Computed values

ZnSe (zinc selenide); HSE06@PBE; calculated min. direct gap: 2.293 eV; vs experiment: band gap = 2.6 eV (0 K)
MgCdTe2 in P3m1; PBEsol+D3(BJ); calculated min. direct gap: 1.568 eV
tetragonal lithium metaborate, +0.75% isotropic strain within the (001) plane; HSE06@PBE; calculated min. direct gap: 9.294 eV; vs experiment: unstrained LiBO2 (P21/c): optical gap = 7.56 eV (vacuum-UV transmission cutoff)
MgO (magnesium oxide), (110) biaxial strain, ε$_∥$ = +2%, ε$_⊥$ = 0; GW (G₀W₀@PBEsol); calculated min. direct gap: 6.688 eV; vs experiment: unstrained MgO (Fm-3m): band gap = 7.83 eV
alpha-germanium telluride, +1% isotropic strain within the (0001) plane; GGA-PBE; calculated min. direct gap: 0.750 eV
cubic RbH (rubidium hydride) in Fm-3m, in the unit cell of KH; GW (G₀W₀@PBE); calculated min. direct gap: 4.935 eV
ScAlGaN3 in P3m1; HSE; calculated min. direct gap: 3.319 eV
trigonal CaZn$_2$P$_2$ in P-3m1; HSE; calculated min. direct gap: 1.995 eV
CuAu-ordered GaAlAs$_2$, -3.6% [001] uniaxial strain; HSE06@PBE; calculated min. direct gap: 1.655 eV
trigonal GaBPSb in P3m1; GGA-PBEsol; calculated min. direct gap: 0.838 eV
rutile germanium dioxide in P4$_2$/mnm; GGA-PBEsol; calculated min. direct gap: 1.574 eV; vs experiment: band gap = 4.68 eV (rutile, 10 K, optical absorption)
GaAs (gallium arsenide), under 2 GPa pressure; GW (G₀W₀@PBE); calculated min. direct gap: 1.226 eV; vs experiment: GaAs (sphalerite, F-43m) at ambient pressure: band gap = 1.43 eV (at Γ)
diamond (carbon), +1% isotropic strain within the (001) plane; GW (G₀W₀@PBE); calculated min. direct gap: 7.081 eV; vs experiment: unstrained C (diamond, Fd-3m): smallest direct gap = 7.3 eV
cubic K$_3$OI in Pm-3m, under 2 GPa pressure; HSE; calculated min. direct gap: 2.562 eV
cubic Na$_2$O (sodium oxide) in Fm-3m, under 5 GPa pressure; HSE06@PBE; calculated min. direct gap: 3.866 eV
antifluorite lithium oxide, under 6 GPa pressure; GW (G₀W₀@LDA); calculated min. direct gap: 8.794 eV